Calculated properties

compound	symmetry	case	experimental value	theory	remark	result
double perovskite Ca3ReO6	-	-	-	HSE06	-	electronic density of states near the Fermi level (within about 0.4 eV) 0.005 states/eV per atom; largest local spin magnetic moment μ_spin 0.521 μB
tetragonal La2IrNi4Sb3	P-4m2	tin incorporated on the antimony sublattice (4-fold site), dopant: Sn, 16.7%	-	r²SCAN+rVV10	-	electronic density of states near the Fermi level (within about 0.4 eV) 0.865 states/eV per atom
AlSnS2	R-3m	(11-20) surface, 3.5 Å film	-	HSE06	-	electronic density of states near the Fermi level (within about 0.2 eV) 0.127 states/eV per atom
tetragonal Zr5Fe4Co	P4/mmm	-	-	EAM (force field)	-	arithmetic mean of the Voigt and Reuss shear moduli 52.78 GPa; E_Hill 140.7 GPa; C11 174.3 GPa; C12 123.4 GPa; C13 123.8 GPa; C33 174.1 GPa
ZrMo3Hf2Ta2C4N4	C2/m	-	-	optPBE-vdW	doubtful: it includes the strain energy of another functional's geometry	E_f -0.83 eV per atom
L12 Fe3Ga	Pm-3m	Pt substituting for Fe, 16.7% Pt	-	WC	-	electronic density of states near the Fermi level (within about 0.4 eV) 0.669 states/eV per atom; spin polarization ratio near the Fermi energy -48.17 %; net magnetic moment of the simulation cell (spin only) 12.08 μB; largest local spin magnetic moment μ_spin 2.431 μB
orthorhombic WN	Cmcm	-	WN (P-6m2): volume = 10.23 Å³/atom (diffraction)	r2SCAN	-	V/N 10.1 Å3/atom
(101)-oriented tetragonal HfO2 surface	-	14.6 Å thick	-	SevenNet-l3i5 (machine-learned potential)	-	specific surface energy 1.08 J m⁻²
monoclinic KHfO3	C2/c	-	-	r2SCAN	-	minimum nearest-neighbour distance 1.528 angstrom
orthorhombic Ti3TaNb2GeSi2	Amm2	-	-	PET-MAD-S 1.6 (machine-learned potential)	-	V/N 16.0 Å3/atom
Hf5Co4Pd	P4/mmm	-	-	HSE06	doubtful: it includes the strain energy of another functional's geometry	E_f -0.58 eV per atom
(110)-oriented tetragonal Ag4CuZn5 surface	P4/mmm	8.4 Å thick	-	r2SCAN	-	WF 4.47 eV
triclinic TlGeF2Br	P-1	neutral vacant bromine site, 30-atom simulation cell	-	r²SCAN+rVV10	-	average displacement of first-nearest-neighbor atoms away from the defect site -0.263 angstrom; maximum atomic displacement in the host lattice 0.441 angstrom
hexagonal La2PdAs2	P6_3/mmc	neutral lanthanum interstitial, pure-element reservoirs, 30-atom supercell	-	N12	doubtful: it includes the strain energy of another functional's geometry	formation enthalpy 1.15 eV
α-UH2O4	-	neptunium incorporated on the uranium sublattice, 1 out of 8	-	PBEsol	-	a-axis lattice constant 4.178 angstrom; unit-cell edge length b 10.15 angstrom; unit-cell parameter c 6.823 angstrom; mean dopant-site bond length (CN = 2) 1.774 angstrom; ΔV_atom/V_atom -0.076 %
trigonal ordered Ta0.5Nb0.5N	P-3m1	oxygen incorporated on the nitrogen sublattice (next to 6 Ta), dopant: O, 4.17%	-	r2SCAN	-	a-axis lattice constant 2.914 angstrom; unit-cell parameter c 17.66 angstrom; mean dopant-site bond length (CN = 6) 2.292 angstrom; ΔV_atom/V_atom 0.041 %